DFT results

In the lab, Ca4LaO(BO3)3 (Cm) shows a = 8.168, b = 16.081, c = 3.63 Å (X-ray diffraction, on the paper's own axes). DFT-LDA gives Ca$_4$LaO(BO$_3$)$_3$ (space group Cm) a lattice constant a of 8.021 Å, a lattice constant b of 15.767 Å, a lattice constant c of 3.565 Å and a cell angle β of 101.31 degrees.
Measurements on TiNi (Pm-3m) find a = 3.015 Å. BLYP predicts that B2 TiNi (space group Pm$\bar{3}$m) has a lattice constant a of 3.045 Å.